Simulation summary

PBE+U run on orthorhombic V2O5 [Pmmn, orthorhombic] finished: volume = 14.5 Å³/atom; vs experiment: volume = 12.80 Å³/atom (292 K, diffraction)